First-principles data

We ran r2SCAN+D4 on marcasite-type RuAs2 (Pnnm) and found that its length of lattice vector a is 5.422 Å, its lattice parameter b is 6.185 Å and its c-axis length is 2.988 Å. As measured, it has a = 5.428, b = 6.183, c = 2.969 Å (diffraction, on the paper's own axes).

We ran r²SCAN on orthorhombic Cu3BiS3 (P212121) and found that its length of lattice vector a is 6.826 Å, its lattice parameter b is 7.626 Å and its c-axis length is 10.365 Å. When it is measured, a = 6.716, b = 7.723, c = 10.395 Å (diffraction, on the paper's own axes).

When tetragonal FeTe (P4/nmm) is calculated with revPBE+D3, the length of lattice vector a is 3.589 Å and the c-axis length is 6.153 Å. When it is measured, a = 3.82, c = 6.29 Å (295 K, powder X-ray diffraction).

We ran r2SCAN+D3 on cubic Fe4LaSb12 (Im-3) and found that its length of lattice vector a is 9.108 Å. In the lab, Fe4LaSb12 (Im-3) shows a = 9.139 Å.

We ran HSE06 on delafossite InAgO2 (R-3m) and found that its length of lattice vector a is 3.295 Å and its c-axis length is 18.890 Å. In the lab, it shows a = 3.276, c = 18.875 Å (3-layer polytype, powder X-ray diffraction).

We ran revPBE on orthorhombic SbF3 (Ama2) and found that its length of lattice vector a is 7.266 Å, its lattice parameter b is 8.875 Å and its c-axis length is 5.647 Å. Experimentally, it has a = 7.26, b = 7.46, c = 4.95 Å (diffraction, on the paper's own axes).

When hexagonal Y5Si3 (P63/mcm) is calculated with r2SCANh, the length of lattice vector a is 8.454 Å and the c-axis length is 6.394 Å. Experimentally, it has a = 8.403, c = 6.303 Å (Mn5Si3 type).

When defect chalcopyrite Ga2HgS4 is calculated with rev-vdW-DF2, the length of lattice vector a is 5.558 Å and the c-axis length is 10.301 Å. When it is measured, a = 5.507, c = 10.23 Å (defect chalcopyrite, 298 K).

When KV2O4(IO3)3 (Ima2) is calculated with revTPSS, the length of lattice vector a is 13.863 Å, the lattice parameter b is 10.276 Å and the c-axis length is 8.056 Å. As measured, it has a = 14.136, b = 10.201, c = 8.064 Å (293 K, diffraction, on the paper's own axes).

When KAg2PS4 (I-42m) is calculated with vdW-DF2, the length of lattice vector a is 6.877 Å and the c-axis length is 8.472 Å. When it is measured, a = 6.647, c = 8.169 Å (diffraction).

When tetragonal AuI (P42/ncm) is calculated with optB86b-vdW, the length of lattice vector a is 4.261 Å and the c-axis length is 14.075 Å. When it is measured, a = 4.35, c = 13.73 Å (diffraction).

We ran vdW-DF-cx on rocksalt SnTe (Fm-3m) and found that its length of lattice vector a is 6.311 Å. Measurements on it find a = 6.327 Å (β, cubic).

We ran r2SCAN+D4 on Heusler SnNbNi2 and found that its length of lattice vector a is 6.134 Å. As measured, SnNbNi2 (Fm-3m) has a = 6.162 Å (AlCu2Mn type, powder).

We ran AM05 on gray As (R-3m) and found that its length of lattice vector a is 3.777 Å and its c-axis length is 10.165 Å. Experiment gives As (R-3m) a = 3.76, c = 10.55 Å (α (A7), hexagonal axes).

We ran AM05 on monoclinic WZnO4 and found that its length of lattice vector a is 4.679 Å, its lattice parameter b is 5.738 Å, its c-axis length is 4.911 Å and its beta is 90.81 degrees. In the lab, it shows a = 4.68, b = 5.712, c = 4.933 Å (wolframite, powder x-ray diffraction, on the paper's own axes).

We ran revPBE+D3 on β-AlK3F6 and found that its length of lattice vector a is 13.530 Å and its c-axis length is 8.730 Å.

We ran AM05 on L21 SnZrNi2 and found that its length of lattice vector a is 6.222 Å. In experiments on SnZrNi2 (Fm-3m), a = 6.276 Å (diffraction).

When rhombohedral InO3H3 (R-3) is calculated with RPBE, the length of lattice vector a is 11.651 Å and the c-axis length is 7.055 Å.

We ran r²SCAN on tetragonal SnVRh2 (I4/mmm) and found that its length of lattice vector a is 4.113 Å and its c-axis length is 7.202 Å. Experimentally, SnVRh2 (I4/mmm) has a = 4.062, c = 7.291 Å (diffraction).

When C14 Cr2Ti is calculated with OFR2, the length of lattice vector a is 4.832 Å and the c-axis length is 7.772 Å. Experiment gives it a = 4.942, c = 7.992 Å (powder XRD).

We ran r2SCAN-L on rocksalt CaSe (Fm-3m) and found that its length of lattice vector a is 5.910 Å. Experiment gives it a = 5.91 Å (rocksalt).

When stannite-type SnZnCu2Se4 is calculated with vdW-DF3-opt2, the length of lattice vector a is 5.717 Å and the c-axis length is 11.442 Å. Experimentally, it has a = 5.681, c = 11.34 Å (stannite, 300 K).

We ran r2SCAN+D4 on ferberite (WFeO4) (P2/c) and found that its length of lattice vector a is 4.668 Å, its lattice parameter b is 5.709 Å, its c-axis length is 4.950 Å and its beta is 89.17 degrees. Experiment gives it a = 4.742, b = 5.716, c = 4.971 Å (single crystal, 300 K, single-crystal XRD, on the paper's own axes).

We ran revTPSS on Fe3Si (Fm-3m) and found that its length of lattice vector a is 5.530 Å. In the lab, Fe3Si (Fm-3m) shows a = 5.64 Å.